Computed values

Q: What does HISS give for monoclinic Fe$_2$Cr$_3$O$_{12}$ in P2$_1$/c, no. 14 (cell parameters taken from Fe$_2$Se$_3$O$_{12}$)?
A: The net magnetic moment μ is 0.6 μB/atom.

Q: What does PBEsol+SOC give for LaCoGe in P4/nmm (on the lattice of LaCoSi)?
A: The net magnetic moment μ is 0.1 μB/atom.

Q: What does HSEsol give for orthorhombic Co$_5$Si$_6$ in Immm, no. 71?
A: The net magnetic moment μ is 0.3 μB/atom.

Q: What does HSE06 give for MoMn3Te8 in R-3m?
A: The net magnetic moment μ is 1.0 μB/atom.

Q: What does r2SCAN give for tetragonal Ba$_3$Co$_2$O$_6$ in I4/mmm, no. 139?
A: The net magnetic moment μ is 0.6 μB/atom.

Task: estimate the PBEsol result for monoclinic Cr$_2$TiTe$_2$Se$_2$ in Cm, no. 8 (uniaxial ε_[100] = -1.5%, ε$_⊥$ = 0).
Answer: net magnetic moment μ 0.9 μB/atom

Task: estimate the HSE06 result for Cu2FeSiS4 in Pmn21 (spins parallel).
Answer: net magnetic moment μ 0.5 μB/atom

Task: estimate the HSE12s result for orthorhombic Fe$_3$CoPtNi$_7$ in Pmmm, no. 47 (under biaxial strain of -0.5% in the (001) plane).
Answer: net magnetic moment μ 1.5 μB/atom

Q: What does r²SCAN+rVV10 give for monoclinic Co$_2$Pd$_3$Ni$_3$ in Pm, no. 6?
A: The net magnetic moment μ is 0.9 μB/atom.

Q: What does PBEsol give for trigonal PdNi$_2$Co$_2$In in P3m1, no. 156?
A: The net magnetic moment μ is 0.6 μB/atom.

Q: What does HSE06 give for rhombohedral V$_3$RhGaTe$_8$ in R3m, no. 160?
A: The net magnetic moment μ is 0.2 μB/atom.

Task: estimate the PBEsol result for Co4Al3Si in P4/mmm (at 5 GPa).
Answer: net magnetic moment μ 0.1 μB/atom

Q: What does LDA give for rhombohedral Cr$_5$Al$_2$CN$_2$ in R$\bar{3}$m, no. 166 (FM spin arrangement)?
A: The net magnetic moment μ is 0.4 μB/atom.

Task: estimate the PBEsol result for Mn2Mo2Cr3Ru in Pmmm (remark: doubtful).
Answer: net magnetic moment μ 0.4 μB/atom

Task: estimate the PBEsol result for HNiOF in R3m (spins parallel).
Answer: net magnetic moment μ 0.5 μB/atom

Q: What does PBEsol give for FeCu2 in Fmmm (on the lattice of FeIr2)?
A: The net magnetic moment μ is 0.0 μB/atom.

Experimentally, NiTiO3 (R-3) has a saturation moment per atom of 0.446 μB (in a saturating field, 1.5 K, pulsed-field magnetisation).
Task: estimate the PBEsol result for rhombohedral NiTiO$_3$ in R32, no. 155 (R32 site ordering, fraction of unlike pairs = 12%).
Answer: net magnetic moment μ 0.4 μB/atom

Q: What does BLYP give for Ni3In in P63/mmc?
A: The net magnetic moment μ is 0.1 μB/atom.

Q: What does OFR2 give for cubic Co$_3$Ga in Pm$\bar{3}$m, no. 221?
A: The net magnetic moment μ is 1.0 μB/atom.

Q: What does r2SCAN give for tetragonal FeCo$_{15}$Ni$_4$ in P4/mmm, no. 123 (at 2.5 GPa)?
A: The net magnetic moment μ is 1.6 μB/atom.

Q: What does rMS-RPBEl give for rhombohedral LiVC$_2$O$_6$ in R$\bar{3}$, no. 148?
A: The net magnetic moment μ is 0.2 μB/atom.

Task: estimate the vdW-DF2 result for orthorhombic MnFe$_3$PtNi$_3$ in Imm2, no. 44 (+1% equibiaxial strain in (001), other strain components zero).
Answer: net magnetic moment μ 1.7 μB/atom

Task: estimate the PBEsol result for tetragonal Fe$_5$BGe$_2$ in I4/mcm, no. 140 (under biaxial strain of +3% in the (100) plane).
Answer: net magnetic moment μ 1.2 μB/atom

Task: estimate the r2SCAN result for trigonal MoRuIrO$_6$ in P$\bar{3}$m1, no. 164.
Answer: net magnetic moment μ 0.2 μB/atom

Q: What does r2SCAN give for GdPdAl in Pnma?
A: The net magnetic moment μ is 2.4 μB/atom.

Task: estimate the r2SCAN result for orthorhombic Rh$_5$Ni$_3$ in Cmmm, no. 65 (cell parameters taken from Cu$_5$Ni$_3$).
Answer: net magnetic moment μ 0.5 μB/atom

Task: estimate the AM05+SOC result for TiTaNiGa5 in P4/mmm.
Answer: net magnetic moment μ 0.1 μB/atom

Task: estimate the GAM result for rhombohedral IrNi$_6$ in R$\bar{3}$m, no. 166.
Answer: net magnetic moment μ 0.7 μB/atom

Task: estimate the PBEsol result for tetragonal TiCo$_5$Al$_4$ in P4/mmm, no. 123.
Answer: net magnetic moment μ 0.0 μB/atom

Q: What does LDA give for trigonal Re$_2$Pt$_2$Se$_5$Te$_3$ in P3m1, no. 156?
A: The net magnetic moment μ is 0.2 μB/atom.

Q: What does HSE06 give for cubic MnZnGa$_4$O$_8$ in F$\bar{4}$3m, no. 216 (under biaxial strain of -1% in the (111) plane)?
A: The net magnetic moment μ is 0.4 μB/atom.

Q: What does AM05 give for CoPt2 in Immm (spins parallel)?
A: The net magnetic moment μ is 0.9 μB/atom.